DFT-PBEsol run on samarium oxychloride (SmOCl) (space group P4/nmm), (110) biaxial strain, ε = +0.8% finished: a-axis lattice constant = 3.923 Å, unit cell dimension c = 6.761 Å, crystal density = 6.441 g cm⁻³, avg. NN distance rNN = 2.542 Å, min. Sm–1NN distance = 2.285 Å, longest Sm–neighbour distance in the first coordination sphere = 2.285 Å [expt.: unstrained SmOCl (PbFCl type, P4/nmm): a = 3.982, c = 6.721 Å]
DFT-PBEsol run on Ru2CoNiSi8 (space group Cm) finished: a-axis lattice constant = 12.45 Å, lattice constant b = 3.763 Å, unit cell dimension c = 6.979 Å, crystal density = 5.549 g cm⁻³, avg. NN distance rNN = 2.312 Å, conventional unit-cell parameter β = 94.96 °
DFT-PBEsol run on CaGa2S4 (space group Cccm) finished: a-axis lattice constant = 6.006 Å, lattice constant b = 9.992 Å, unit cell dimension c = 10.05 Å, crystal density = 3.389 g cm⁻³, avg. NN distance rNN = 2.386 Å
DFT-PBEsol run on B2 NiMn finished: a-axis lattice constant = 2.870 Å, crystal density = 7.981 g cm⁻³, avg. NN distance rNN = 2.486 Å [expt.: a = 2.98 Å (diffraction)]